Simulation summary

According to r2SCAN meta-GGA, Al3GaAs3Sb (#6) has an energy of mixing from Al4As3Sb and Ga4As3Sb in the Pmm2 structure of 2.480 meV/atom.

At the DFT-LDA level, a (100)-oriented TiSi surface (#65) (7.3 Å thin film) shows a density of states within about 0.2 eV of the Fermi level of 0.751 states/eV per atom.

At the DFT-LDA level, a (110)-oriented Li surface (#225) (10.7 Å thin film) shows a work function of 3.06 eV. Measurements on Li (Im-3m) find a work function of 2.9 eV.

At the DFT (PBEsol) level, a (110) film of SnPtTe4 (about 11 Å thick ({100} on the underlying cubic axes), with Ti for the outermost Pt) shows an electron affinity of 4.64 eV.

According to PET-MAD-S 1.6 (machine-learned potential), L12 Pd3Sn (Pm-3m) has a formation energy of -0.50 eV per atom.

At the PBE+D3(BJ) level, O on the F site (O_F) in KNaGeF6 (#216) (16.7% O doping) shows a net spin moment of the cell of 1 μB and a largest spin moment on one atom of 0.754 μB.

At the DFT (PBEsol) level, Li2H2SO5 (#4) shows a volume of 10.3 Å³ per atom. When it is measured, the volume is 10.33 Å³/atom (diffraction).

According to DFT (PBE), S on the As site (S_As) (site 2 of 3) in Ga2Al2As3Bi (#6) (1 out of 12) (remark: doubtful) has a substitution energy of -0.07 eV.

According to DFT (PBE), Cu (#225) has a density of states within about 0.2 eV of the Fermi level of 0.295 states/eV per atom and a mean Fermi velocity of 11.04 10⁵ m/s.

According to rev-vdW-DF2, an atomically thin sheet of orthorhombic SnSe (#62) (N = 4 layers) has an electron affinity of 3.86 eV. In the lab, SnSe (orthorhombic (GeS-type, Pnma)) shows an electron affinity of 4.03 eV ((100) face, photoemission plus optical absorption).

According to DFT-LDA, a (11-20)-oriented hexagonal TiB2 surface (10.6 Å thin film) (remark: doubtful: it includes the strain energy of another functional's geometry) has a surface energy of 4.80 J/m².

At the DFT (PBE) level, a (100)-oriented ordered Hf0.5Zr0.5O2 surface (#59) (5.4 Å thin film) shows an electron affinity of 2.19 eV.